Calculated properties

bcc K (+2% (001) biaxial strain) was studied in optPBE-vdW, where its volume equals 71.9 Å³ per atom. Experiment gives unstrained K (Im-3m) a volume of 72.23 Å³/atom (78 K, diffraction).